First-principles data

PW91 run on LiSbS2 [P-3m1] (remark: doubtful: it includes the strain energy of another functional's geometry) finished: formation energy = -0.64 eV/atom
PBE run on PbZrO₃ (lead zirconium oxide) [Pnma] finished: energy relative to the Amm2 structure = 2.02 meV/atom
rev-vdW-DF2 run on ordered Sn₀.₂₅Ge₀.₇₅Te [Pm], (001) biaxial strain, ε = +2% finished: volume = 30.0 Å³/atom
PBEsol run on MgCdCl4, sheet, +4% uniaxial strain in its plane, at right angles to a shortest lattice vector finished: energy relative to the unstrained cell = 5.167 meV/atom, uniaxial stress, positive in tension = 1.187 N/m
MEAM (force field) run on Mo (molybdenum) finished: volume = 15.6 Å³/atom; vs expt.: volume = 15.57 Å³/atom (diffraction)
LDA run on ordered Sc₀.₅In₀.₅N [C2/m], uniaxial strain ε = +1.6% along [001] finished: calculated band gap = 0.98 eV
PBEsol run on NiFe [Fmmm] finished: lattice constant a = 4.917 Å, lattice constant b = 7.036 Å, lattice constant c = 9.992 Å, density = 8.803 g/cm³, mean distance to the nearest neighbour = 2.448 Å, shortest distance from Fe to its first shell of neighbours = 2.443 Å; vs expt.: NiFe (tetrataenite, P4/mmm): density = 8.275 g/cm³ (calculated from cell)
MACE-MPA-0 (machine-learned potential) run on gamma-molybdenum monocarbide [P6̄m2] finished: elastic constant C44 = 111.2 GPa, Poisson's ratio (Hill average) = 0.324, longitudinal speed of sound in a polycrystal = 8.020 km/s, transverse speed of sound in a polycrystal = 4.096 km/s, elastic Debye temperature = 628.4 K; vs expt.: MoC (hexagonal): Poisson's ratio = 0.204; MoC (phase not stated): Debye temperature = 620 K
PBEsol run on Na₂PdC₂ (sodium palladium carbide) [P3̄m1] (remark: doubtful) finished: hole mass (harmonic mean over directions) = 0.757 m_e
r²SCAN run on MgCd₂Zn₃Se₆ (magnesium cadmium zinc selenide) [P31m] finished: calculated band gap = 1.64 eV
PBEsol run on 4H hexagonal metallic silver finished: density = 10.75 g/cm³, mean distance to the nearest neighbour = 2.865 Å, lattice constant a = 2.868 Å, lattice constant c = 9.354 Å, shortest distance from Ag to another atom = 2.865 Å; vs expt.: a = 2.886, c = 10 Å (diffraction); Ag (phase not stated): density = 10.5 g/cm³ (293 K, cubic)
LDA run on ordered VW₀.₅Mo₀.₅S₄ [P6̄m2], (0001) biaxial strain, ε = -0.75% finished: net magnetic moment = 0.00 μB/atom
PET-OMat-S (machine-learned potential) run on ordered In₁.₅Al₁.₅N₂As [P3m1] (remark: doubtful: it includes the strain energy of another functional's geometry) finished: formation energy = -0.46 eV/atom
PBE run on Ge1 O8 Si2 Zr1 [P2/m], (100) biaxial strain, ε = -2% finished: lattice constant a = 4.562 Å, lattice constant b = 2.832 Å, lattice constant c = 8.821 Å, density = 5.072 g/cm³, mean distance to the nearest neighbour = 1.837 Å, shortest distance from Si to its first shell of neighbours = 1.795 Å
SCAN run on FeNbS4 [P-6m2] (remark: doubtful: it includes the strain energy of another functional's geometry) finished: formation energy = -0.75 eV/atom
MACE-MPA-0 (machine-learned potential) run on L12 NiPt₃ [Pm3̄m] finished: volume = 14.6 Å³/atom
r²SCAN run on VFeSb (vanadium iron antimonide) [F4̄3m] finished: lowest optical phonon at the zone centre (negative if imaginary) = 222.9 cm⁻¹
PBE+D3 run on Au2 B1 K1 N2 [I4/mmm] finished: density of states within about 0.2 eV of the Fermi level = 0.364 states/eV per atom
PBEsol run on ordered ZnS₀.₅Se₀.₅ [P4/mmm] finished: elastic constant C33 = 144.4 GPa, elastic constant C44 = 46.21 GPa
PBE run on C1 Cr1 N1 Ti1 [Cm] finished: density of states within about 0.4 eV of the Fermi level = 0.295 states/eV per atom, largest spin moment on one atom = 1.908 μB
PBEsol run on CoNiSi₄ (cobalt nickel silicide) [R3̄m], (101̄0) biaxial strain, ε = +2% finished: volume = 13.0 Å³/atom
EDIP (force field) run on wurtzite carborundum, uniaxial strain ε = -0.5% along [112̄0] (remark: without LO-TO splitting) finished: highest zone-center phonon frequency = 1096 cm-1; vs expt.: unstrained SiC (3-layer polytype, F-43m): highest zone-centre phonon = 795 cm⁻¹ (Raman)
PBEsol run on Al5P4As [I-4] finished: lattice constant a = 8.714 Å, lattice constant c = 5.512 Å, density = 2.648 g/cm³, mean distance to the nearest neighbour = 2.377 Å, shortest distance from P to its first shell of neighbours = 2.369 Å, longest distance from P to its first shell of neighbours = 2.374 Å
GW (G0W0@PBE) run on ordered W₀.₅Mo₀.₅S₂ [P6̄m2], uniaxial strain ε = -1% along [112̄0] finished: calculated band gap = 1.26 eV; vs expt.: unstrained W0.5Mo0.5S2 (alloy, P63/mmc): band gap = 1.4 eV (photoluminescence at ambient conditions)
LDA run on ordered SnS₀.₅Se₀.₅ [R3̄m] finished: shear modulus (Hill average) = 34.53 GPa, Young's modulus (Hill average) = 87.80 GPa, elastic constant C11 = 108.7 GPa, elastic constant C12 = 33.19 GPa, elastic constant C13 = 50.72 GPa, elastic constant C33 = 88.90 GPa
PBEsol run on RuTiV₂O₈ (ruthenium titanium vanadium oxide) [Cm] finished: volume = 11.4 Å³/atom
PBE run on hcp Ru [P63/mmc] finished: volume = 13.8 Å³/atom; vs expt.: volume = 13.55 Å³/atom (diffraction)
SevenNet-l3i5 (machine-learned potential) run on C1 Ge1 Pb1 Si1 [R3m], pressure: 16 GPa finished: volume = 15.7 Å³/atom
HSEsol run on Hf1 Nb1 O8 V1 Zr1 [I4̄] finished: largest spin moment on one atom = 1.849 μB
PBE run on intermetallic Nd₂Fe₂Pb [P4/mbm] finished: volume = 23.2 Å³/atom
PBEsol run on AgV₂Sb₃ (silver vanadium antimonide) [P4̄m2] finished: density = 8.338 g/cm³, mean distance to the nearest neighbour = 2.769 Å, lattice constant a = 3.781 Å, lattice constant c = 8.012 Å, mean distance from the V site to its 9 nearest neighbours = 2.838 Å
SevenNet-l3i5 (machine-learned potential) run on CuInSe₂ (copper indium selenide) [Pmn2₁], (010) biaxial strain, ε = -2% finished: energy relative to the unstrained cell = 4.880 meV/atom, mean in-plane stress, positive in tension = -1.492 GPa